Simulation summary

formula & symmetry & case & lab value & functional & remark & result \\
\hline
rock-salt CaSe & #225 & - & - & DFT (PBEsol) & - & mean atomic volume 25.4 Å³/atom \\
HfZrTiN3 & I4mm & - & - & DFT (PBEsol) & - & intrinsic resistivity at 300 K 24.2 uOhm cm \\
SrGaSiH & #156 & +2.4% biaxial strain in the (0001) plane & - & PBEsol on HSE06 bands+SOC & - & one-third of the trace of the electron mobility tensor at 300 K 224.7 cm2/V·s; directionally averaged electron mobility in the plane of the applied strain at T = 300 K 301.0 cm2/V·s; 300 K electron mobility, perpendicular to the plane of strain 72.01 cm2/V·s; hole mobility at 300 K averaged over x, y and z 283.8 cm2/V·s; average μ_h in the strain plane at 300 K 310.3 cm2/V·s; hole mobility perpendicular to the strained plane at 300 K 230.7 cm2/V·s \\
HfTi₂NbN₄ & #187 & - & - & DFT (PBEsol) & - & min. optical phonon freq. at Γ (imag. as negative) 96.00 cm^-1; phonon-limited basal-plane resistivity at 300 K 84.92 uOhm cm; ρ_c (phonon-limited, 300 K) 15.51 uOhm cm; electron-phonon coupling constant λ 0.535; conduction-electron mean free path at 300 K 3.952 nm \\
face-centered cubic Pb & - & at 2 GPa & Pb (Fm-3m) at ambient pressure: volume 30.33 Å³/atom (diffraction) & AM05 & - & mean atomic volume 29.7 Å³/atom \\
InAlO₃ & #160 & - & - & DFT (PBEsol) & doubtful & m_h* (harmonic average over directions) 1.460 m₀ \\
MgGeN₂ & #166 & +0.8% uniaxial strain along [0001] & - & PET-OMAD-S (machine-learned potential) & - & mean atomic volume 9.5 Å³/atom \\
SrSi & #63 & - & a = 4.83, b = 11.33, c = 4.04 Å (diffraction, on the paper's own axes), density 3.39 g/cm³ (CrB type (CaSi isotype), single crystal) & DFT (PBEsol) & - & unit-cell parameter a 4.741 Å; lattice constant b 11.27 Å; lattice constant c 4.003 Å; D_calc 3.593 g cm⁻³; mean nearest-neighbour (NN) spacing 2.843 Å \\
fcc Ag & - & at 6 GPa & - & WC & - & Fermi velocity averaged over the Fermi surface 14.33 10⁵ m/s \\
B2 IrAl & Pm-3m & - & - & DFT (PBE) & doubtful & density of electronic states g(E) within roughly 0.4 eV on either side of the Fermi level 0.267 states/eV per atom \\
PbTiO₃ & #99 & at 4 GPa & PbTiO3 (P4mm) at ambient pressure: volume 12.68 Å³/atom (298 K, diffraction) & r2SCAN meta-GGA & - & mean atomic volume 12.2 Å³/atom \\
antifluorite Be₂C & - & - & - & GW (G0W0 from PBE) & - & computed E_g 1.97 eV \\
InAl2Sb3 & P3m1 & - & - & DFT (PBEsol) & - & m_h* (harmonic average over directions) 0.113 m₀ \\
Sc₄SbP₃ & #221 & - & - & PET-OMAD-S (machine-learned potential) & - & formation energy -1.31 eV atom⁻¹ \\
perovskite BaSnO₃ & - & - & Poisson's ratio 0.22 (cubic, ceramic), longitudinal speed of sound 6150 m/s (cubic perovskite), transverse speed of sound 3814 m/s, or 3.814 km/s (cubic, ceramic, ultrasonic pulse-echo), Debye temperature 522 K (ceramic, from elastic constants, 95% dense, ultrasonic pulse-echo) & DFT (PBE) & - & Poisson's ratio (Hill) 0.231; v_L (polycrystal) 6.102 km s⁻¹; shear sound speed (polycrystalline) 3.609 km s⁻¹; Debye temperature Θ_D from the average sound velocity 487.2 K \\
GaAl2N3 & I4/mmm & -2.25% biaxial strain in the (100) plane & - & CHGNet 0.3.0 (machine-learned potential) & - & energy relative to the unstrained structure 13.18 meV atom⁻¹; mean in-plane stress σ_∥ (positive = tensile) -10.26 GPa \\